formula	symmetry	case	method	remark	result	lab value
CaRuGa2	P4/mmm	-	hybrid DFT (HSE06)	without LO-TO splitting	highest-frequency Γ mode without LO–TO splitting 235 cm-1	-
monoclinic Mg<sub>2</sub>Ge<sub>2</sub>P<sub>3</sub>N	C2, No. 5	-	PET-OMAD-S (machine-learned potential)	-	bulk modulus B<sub>0</sub> 79 GPa	-
monoclinic Sc<sub>2</sub>InAl<sub>2</sub>N<sub>5</sub>	C2/m, No. 12	-	DFT (PBEsol)	-	volume 10.4 Å³/atom	-
gamma-GeTe	Pnma, No. 62	+1% biaxial strain in the (001) plane	rVV10	-	volume 29.6 Å³/atom	unstrained GeTe (Fm-3m): volume = 27.16 Å³/atom (diffraction)